Calculated properties

Task: estimate the HSE06 result for AlGa2ScO6 (Cm, #8).
Answer: calculated E_gap 4.4 eV

Task: estimate the PET-MAD-S 1.6 (machine-learned potential) result for B2 GaCo (Pm-3m, #221) (+1.6% uniaxial strain along [111], other dimensions held).
Answer: energy relative to the unstrained structure 2.706 meV/atom and stress along the uniaxial loading direction (positive for tension) 4.608 GPa

Q: What does PBEsol give for CdMgF4 (Cmmm, #65)?
A: The length of lattice vector a is 6.955 angstrom, the length of lattice vector b is 6.962 angstrom, the unit-cell parameter c is 3.241 angstrom, the volumetric mass density is 4.501 g/cm3, the mean NN distance is 2.039 angstrom and the shortest bond length from Mg to its first coordination sphere is 1.975 angstrom.

Q: What does PBEsol give for Mo4N3 (I4/mmm, #139)?
A: The volume per atom is 11 Å³ per atom.

Q: What does PBEsol give for Mo2ReTaP4 (Pmm2, #25) (-2% biaxial strain in the (001) plane)?
A: The electronic density of states near the Fermi level (within about 0.2 eV) is 0.348 states/eV per atom.

Q: What does PBEsol give for FeMnSr2O6 (P4/mmm, #123)?
A: The total magnetic moment per atom is 0.7 Bohr magnetons per atom.

Task: estimate the PBEsol result for GeSi5N8 (I-4, #82) (-2% uniaxial strain along [110]).
Answer: calculated minimum direct band gap 3.753 eV

Task: estimate the GFN1-xTB (tight binding) result for CuBr (P63/mmc, #194).
Answer: relative total energy (Pa-3 phase taken as zero) 57.19 meV/atom

Q: What does HSE06@PBE give for SnZnO3 (R32, #155)?
A: The calculated minimum direct band gap is 3.058 eV.
Experiment gives SnZnO3 (R-3) a band gap of 3.7 eV (powder, optical absorption).

Q: What does SevenNet-0 (machine-learned potential) give for ZnHgSTe (P3m1, #156)?
A: The Hill shear modulus is 10.07 GPa, the Young's modulus (Voigt–Reuss–Hill average) is 28.00 GPa, the second-order elastic constant C11 is 51.76 GPa, the second-order elastic constant C12 is 37.66 GPa, the second-order elastic constant C13 is 34.24 GPa and the second-order elastic constant C33 is 71.94 GPa.

Task: estimate the PBEsol result for a free-standing 2D crystal of MoWSe4 (+2.4% uniaxial strain along a shortest lattice vector, other dimensions held).
Answer: lowest zone-center optical phonon frequency (negative if imaginary) 101.3 cm^-1

Task: estimate the MACE-MPA-0 (machine-learned potential) result for Sr2InTaO6 (C2/m).
Answer: volume per atom 14 Å³ per atom
In the lab, it shows a volume of 13.61 Å³/atom (diffraction).

Q: What does PBEsol give for IrCo2 (I4/mmm, #139)?
A: The calculated E_gap is 0.0 eV.

Q: What does PBEsol give for Al4CuRh (P4/mmm, #123)?
A: The electronic density of states near the Fermi level (within about 0.2 eV) is 0.473 states/eV per atom.

Task: estimate the SevenNet-l3i5 (machine-learned potential) result for In4P2AsN (R3m).
Answer: formation energy from the elements 0.0 eV per atom

Task: estimate the PBEsol result for Y3AlSc2N6 (P2/m, #10).
Answer: formation energy from the elements -1.7 eV per atom